Computed values

At the r2SCANh level, orthorhombic GeSiO$_{4}$ [Cmmm] (+2% biaxial strain in the (001) plane, other dimensions held) shows a calculated minimum direct band gap of 4.512 eV.
According to hybrid DFT (HSE06), hexagonal Mg$_{5}$HgO$_{6}$ [P$\bar{6}$m2] has a D$_{calc}$ of 4.677 g cm⁻³, a ⟨d$_{NN}$⟩ of 2.060 angstrom, an a of 3.584 angstrom, a unit cell dimension c of 13.34 angstrom and a mean distance between the mercury site and the 5 closest atoms of 2.267 angstrom.
According to SevenNet-0+D3(BJ) (machine-learned potential), rhombohedral ZnBi$_{2}$Te [R3m] has a ΔH$_{f}$ of -0.06 eV atom⁻¹.
When KN3 (I4/mcm) is measured, the volume is 16.62 Å³/atom (diffraction). At the WC level, tetragonal potassium azide (KN$_{3}$) [P4/mmm] shows a volume of 17.3 Å3/atom.